Simulation summary

BaBi2Al2O7 [R32]; MACE-MPA-0 (machine-learned potential); average volume per atom: 18.7 Å^3/atom
Al2 N1 P1 Ti6 [C2/m, No. 12]; r2SCAN; average volume per atom: 15.3 Å^3/atom
Fe-Ir-In compound FeIr4In3 [P4/mmm, No. 123]; r2SCAN; average volume per atom: 16.0 Å^3/atom
strontium gallium oxide (Sr3Ga2O6) [I4/mmm, No. 139]; r2SCAN; average volume per atom: 13.7 Å^3/atom
hafnium tin oxide (HfSnO4) [Pmn2_1, No. 31]; LDA; average volume per atom: 12.1 Å^3/atom
sodium iridium fluoride (Na2IrF6) [P-31m, No. 162], external pressure of 5 GPa; PBEsol; average volume per atom: 12.3 Å^3/atom
ordered Hg0.2Zn0.8S0.4Te0.6 [R3m, No. 160], +1% equibiaxial strain in (0001); BEEF-vdW; average volume per atom: 28.0 Å^3/atom
silver cadmium gallium telluride (AgCd2GaTe4) [I-42m, No. 121]; PBEsol; average volume per atom: 32.0 Å^3/atom
ordered Ta0.5Nb0.5N [P-3m1, No. 164], +1.5% equibiaxial strain in (11-20); r2SCAN+rVV10; average volume per atom: 11.0 Å^3/atom
H2 K2 Te1 [C2/c, No. 15]; PET-OMat-S (machine-learned potential); average volume per atom: 28.2 Å^3/atom
Co-Pd-Fe compound Co4Pd3Fe2 [C2/m, No. 12]; r2SCAN; average volume per atom: 12.7 Å^3/atom
Mn14CrCo [P4/mmm], at 12 GPa; MEAM (force field); average volume per atom: 11.5 Å^3/atom
Sc-Co-Sn compound ScCo2Sn [P4/mmm, No. 123], P4/mmm-type order, 33% pairs of dissimilar atoms; LDA (remark: doubtful); average volume per atom: 14.1 Å^3/atom; vs experiment: ScCo2Sn (Fm-3m): volume 14.81 Å³/atom (diffraction)
copper indium antimonide (CuIn6Sb2) [P-62m, No. 189], P-62m-type order, 42% pairs of dissimilar atoms; PBEsol; average volume per atom: 25.1 Å^3/atom
tin tungsten sulfide (SnWS4) [P-4m2, No. 115]; PBEsol; average volume per atom: 20.1 Å^3/atom
barium silver antimonide (Ba3Ag2Sb4) [C2/m, No. 12]; r2SCAN; average volume per atom: 33.5 Å^3/atom
Bi2 O2 Te1 [I4/mmm, No. 139]; HSE06; average volume per atom: 20.0 Å^3/atom
strontium hafnium selenide (Sr2HfSe4) [I4/mmm, No. 139]; PBEsol; average volume per atom: 28.6 Å^3/atom
C5H4N2Se2 [P21/m]; optPBE-vdW; average volume per atom: 12.4 Å^3/atom
Hf-Pd-Cu-Zn compound Hf3PdCu2Zn3 [P-62m, No. 189]; r2SCAN (remark: doubtful: it relaxed to a cell whose proportions differ from the given one's by over 8%); average volume per atom: 16.1 Å^3/atom
tantalum oxide (TaO2) [Fmm2, No. 42]; r2SCAN+D3(BJ); average volume per atom: 12.5 Å^3/atom; vs experiment: TaO2 (I41/a): volume 11.31 Å³/atom (diffraction)
Mn6ZnGe [P-6m2]; MACE-MPA-0 (machine-learned potential); average volume per atom: 12.2 Å^3/atom
SrNiZnSi [R3m]; r2SCAN; average volume per atom: 19.9 Å^3/atom
Hg2Mg5S4Se3 [R3m], +3% biaxial strain in the (11-20) plane; PBEsol; average volume per atom: 25.6 Å^3/atom